{"formula": "Co₂Cu₃Pt₃", "sg": "Pm", "xc": "TASK", "net moment [μB per atom]": 0.60}
{"formula": "CsCl-type CoSi", "case": "-4.5% (001) biaxial strain", "xc": "PBEsol", "net moment [μB per atom]": 0.18}
{"formula": "rutile VO2", "sg": "P42/mnm", "case": "+1.12% shear strain between [110] and [001]", "xc": "PBEsol", "net moment [μB per atom]": 0.33}
{"formula": "NbVSe₄", "sg": "Pm", "case": "fixed NbMoSe₄ cell", "xc": "rVV10", "net moment [μB per atom]": 0.29}
{"formula": "CsSmO2", "sg": "R-3m", "xc": "BEEF-vdW", "net moment [μB per atom]": 1.25}
{"formula": "BiFe₂AlO₆", "sg": "P4/mmm", "xc": "r2SCAN+SOC", "net moment [μB per atom]": 0.70}
{"formula": "NaAc₂RuSe₆", "sg": "Fm3̄m", "xc": "PBEsol+SOC", "remark": "not the ground state", "net moment [μB per atom]": 0.16}
{"formula": "BaNdPt₄", "sg": "F4̄3m", "xc": "optPBE-vdW", "net moment [μB per atom]": 0.59}
{"formula": "FePt₃", "sg": "I4/mmm", "xc": "PBEsol", "net moment [μB per atom]": 0.94, "measured": "Fe0.25Pt0.75 (alloy, Fm-3m): saturation moment per atom 0.94 μB (4.2 K, magnetization)"}
{"formula": "PrAuAl₃", "sg": "I4mm", "xc": "TM", "net moment [μB per atom]": 0.44}
{"formula": "GdAgSe2", "sg": "I41md", "case": "at 1.5 GPa", "xc": "HSE06", "net moment [μB per atom]": 1.75}
{"formula": "Mn₃Si", "sg": "P6₃/mmc", "xc": "r2SCAN", "remark": "not the ground state", "net moment [μB per atom]": 2.41}